Simulation summary

rhombohedral PuCe<sub>3</sub>K<sub>3</sub>Se<sub>8</sub> (R-3m) by r²SCAN+rVV10 -> sizes of spin moments (with spin-orbit coupling, Ce) 0.84 μB, sizes of spin moments (with spin-orbit coupling, Pu) 4.35 μB, net spin moment (with spin-orbit coupling) 6.83 μB per formula unit
orthorhombic Ga<sub>3</sub>AuY<sub>4</sub> (Pmm2) by r²SCAN -> width of hyperbolic range 0.00 eV, mean interband ε2 from 800 to 2500 nm 33
cubic MoV<sub>4</sub>Nb (F-43m) by r²SCAN -> nearest neighbours (V–V) 2.49 Å, nearest neighbours (Nb–V) 2.92 Å, nearest neighbours (V–Mo) 2.92 Å
tetragonal Pt<sub>3</sub>PdRh<sub>2</sub> (P4/mmm) by r²SCAN -> states at the Fermi level 1.40 per eV per atom
monoclinic Mn<sub>5</sub>ZnCl<sub>12</sub> (C2/m) by r²SCAN+U+rVV10 -> nearest neighbours (Zn–Cl) 2.47 Å, nearest neighbours (Mn–Cl) 2.54 Å
K2ZnSn (Cmcm) by r²SCAN -> nearest neighbours (Zn–Sn) 2.59 Å, nearest neighbours (K–K) 3.69 Å
tetragonal AlGa<sub>2</sub>ZnLa (I-4m2) by r²SCAN -> plasma frequency 3.59 eV, rms Fermi velocity 5.77 ×10⁵ m/s, resistivity times mean free path 23.8 ×10⁻¹⁶ Ω m², lowest plasma frequency 3.50 eV, highest plasma frequency 3.63 eV, resistivity times mean free path along best axis 23.3 ×10⁻¹⁶ Ω m²
hexagonal GaNb<sub>4</sub>B<sub>2</sub>P (P-6m2) by r²SCAN -> absorption of a small sphere in water (400 to 700 nm) 11 μm²/μm³, absorption of a small sphere in water (700 to 1350 nm) 4.6 μm²/μm³
orthorhombic NiMnSi (Pnma) by r²SCAN -> magnetisation 0.99 T, spin polarisation at Fermi level -10 %; vs measured: saturation moment per atom = 0.8733 μB (saturation magnetization)
Ba4Mn2PtO10 (Cmce) by r²SCAN+U -> net magnetic moment 0.0 μB/atom
tetragonal rubidium tetraperoxotantalate (I-42m) by r²SCAN -> shear modulus 15.8 GPa, Young's modulus 41.1 GPa, Poisson ratio 0.30, density 4.67 g/cm³, hydrostatic bulk modulus 33.0 GPa, universal anisotropy index 0.85
monoclinic LaSrBa<sub>2</sub>O<sub>4</sub> (P2/m) by r²SCAN -> volume 19 Å³/atom
CsKMgBr4 (P21/m) by r²SCAN+rVV10 -> electron density of states mass 0.36 m_e, effective density of conduction states at 300 K 5.5e+18 per cm³, distance to the next conduction band 1.56 eV, hole mass 1.5 m_e, hole density of states mass 5.1 m_e, effective density of valence states at 300 K 2.9e+20 per cm³
tetragonal NbScBiO<sub>6</sub> (P4<sub>2</sub>nm) by HSE -> calculated band gap 0.0 eV
tetragonal Ag<sub>3</sub>RuSc<sub>2</sub> (P4/mmm) by r²SCAN -> unscreened plasma energy of free electrons 4.95 eV, least unscreened plasma energy over polarisations 4.02 eV, lowest plasmon 9.41 eV, plasmonic quality −ε1/ε2 at 633 nm 0.28, sunlight absorbed by an opaque piece 39 %, daylight through a 10 nm film 32 %
cubic GaNiMnCr (F-43m) by r²SCAN -> nearest neighbours (Cr–Ga) 2.55 Å, nearest neighbours (Cr–Mn) 2.55 Å, nearest neighbours (Mn–Ni) 2.55 Å
monoclinic Re<sub>3</sub>RbBr<sub>10</sub> (C2/m) by r²SCAN+rVV10 shifted to the HSE06 gap -> refractive index at long wavelengths 2.53, electronic permittivity 6.39, refractive index at 589 nm 2.71, birefringence at long wavelengths 0.107, birefringence at 589 nm 0.430, onset of direct absorption at 1 per μm 1.54 eV
cubic ThNH (F-43m) by r²SCAN -> calculated least direct gap 3.48 eV, calculated band gap with spin-orbit coupling 2.36 eV
tetragonal MnTlSeF<sub>2</sub> (P4/mmm) by r²SCAN -> mean Bader basin volume (Tl) 25.6 Å³, mean Bader basin volume (Mn) 10.2 Å³, mean Bader basin volume (Se) 26.6 Å³, mean Bader basin volume (F) 15.0 Å³
BaAuIn5 (P4/mmm) by r²SCAN -> permittivity at 633 nm (ε1) -17, permittivity at 633 nm (ε2) 19
Sc2Ru5B4 (Pbam) by r²SCAN -> mean Bader charge (Sc) 1.57 e, mean Bader charge (Ru) -0.36 e, mean Bader charge (B) -0.34 e
C6H4Ag2N4 (P21/c) by r²SCAN+rVV10 -> mean Bader charge (Ag) 0.51 e, mean Bader charge (C) 0.30 e, mean Bader charge (N) -0.80 e, mean Bader charge (H) 0.10 e
CuP (Cmcm) by r²SCAN -> nearest neighbours (P–P) 2.23 Å, nearest neighbours (Cu–P) 2.25 Å
tetragonal AlGa<sub>2</sub>Sb<sub>3</sub> (I-4m2), 121Sb Mössbauer spectrum by r²SCAN+rVV10 -> mean isomer shift against InSb 1.00 mm/s
monoclinic UKBr<sub>6</sub> (Cc) by r²SCAN+rVV10 -> electrons per atom (filled shells, K 3p) 6.0, band centre from the valence band top (filled shells, K 3p) -12.44 eV, electrons per atom (filled shells, U 6d) 2.5, electrons per atom (filled shells, U 5f) 2.8, band centre from the valence band top (filled shells, U 5f) -0.89 eV, electrons per atom (filled shells, Br 4p) 5.2
tetragonal AlWCo<sub>2</sub> (P4/mmm) by r²SCAN (remark: With all its spins parallel, the crystal lies 62 meV per spin above this order in r2SCAN, which is far less than in the model. So its spins don't follow the model, and none of these values can be relied on) -> mean spins with what they induce (Co) 1 μB
NiGa2O4 (Cm) by r²SCAN+U -> formation energy -1.9 eV/atom
tetragonal Ir<sub>2</sub>CoFe (P4/mmm) by r²SCAN -> plasma frequency 4.28 eV, rms Fermi velocity 3.99 ×10⁵ m/s, resistivity times mean free path 11.7 ×10⁻¹⁶ Ω m², lowest plasma frequency 4.23 eV, highest plasma frequency 4.31 eV, resistivity times mean free path along best axis 11.0 ×10⁻¹⁶ Ω m²
VAsTe4 (C2/m) by r²SCAN+rVV10 -> volume 28 Å³/atom
monoclinic CNTSe (C2), 119Sn Mössbauer spectrum by r²SCAN -> isomer shift against CaSnO3 or SnO2 (Sn) 2.02 mm/s, quadrupole splitting (Sn) -0.14 mm/s, field gradient Vzz (Sn) 1.67 ×10²¹ V/m², field gradient's asymmetry (Sn) 0.48
rhombohedral Ni<sub>2</sub>YGe (R-3m) by r²SCAN -> permittivity at 633 nm (ε1) -6.7, permittivity at 633 nm (ε2) 14
ZrAu2Zn (Fm-3m) by r²SCAN -> elastic constant (C11) 156 GPa, elastic constant (C12) 140 GPa, elastic constant (C44) 40.1 GPa